A two-dimensional structure of TaS2 (ε_biax = +1.5% in plane) was studied in PET-MAD-S 1.6 (machine-learned potential), where its lowest Γ-point phonon frequency excluding acoustic modes (imaginary reported as negative) equals 192.8 cm⁻¹.
Within PBEsol, Nb2Ti3N5 [Immm, orthorhombic] (keeping the Hf2Ti3N5 lattice) is found to have a ⟨dNN⟩ of 2.141 Å and a mean distance between the niobium site and the 6 closest atoms of 2.201 Å.
Within PBE0@PBE, a two-dimensional structure of ordered Hf0.5Zr0.5Se2 is found to have a calculated minimum direct band gap of 1.851 eV.
AgTlI2 [I4/mcm, tetragonal] ((001) in-plane biaxial strain of +1%, no out-of-plane cell relaxation) was studied in PBEsol, where its ⟨dNN⟩ equals 3.020 Å, its minimum first-shell distance around I equals 2.832 Å and its longest I–neighbour distance in the first coordination sphere equals 2.832 Å.
Within PBE, NbN [I41md, tetragonal] (remark: doubtful) is found to have a static relative permittivity of 27.1.
Within PBE, yavapaiite-type BaSnP2O8 (-3% [010] uniaxial strain) (remark: without LO-TO splitting) is found to have a highest-frequency Γ mode without LO–TO splitting of 1136 cm⁻¹.
AgIrCo2 [P4/mmm, tetragonal] was studied in PET-OMat-S (machine-learned potential) (remark: without LO-TO splitting), where its highest-frequency Γ mode without LO–TO splitting equals 221 cm⁻¹.
Within PBE, TlPbI3 [Cmcm, orthorhombic] is found to have an a of 4.695 Å, a cell parameter along the b axis of 15.50 Å, a c lattice constant of 11.99 Å, a density of 6.033 g/cm3, a ⟨dNN⟩ of 3.309 Å and a minimum first-shell distance around I of 3.257 Å. As measured, it has a = 4.625, b = 14.885, c = 11.857 Å (diffraction, on the paper's own axes) and a density of 6.6 g/cm³ (measured density).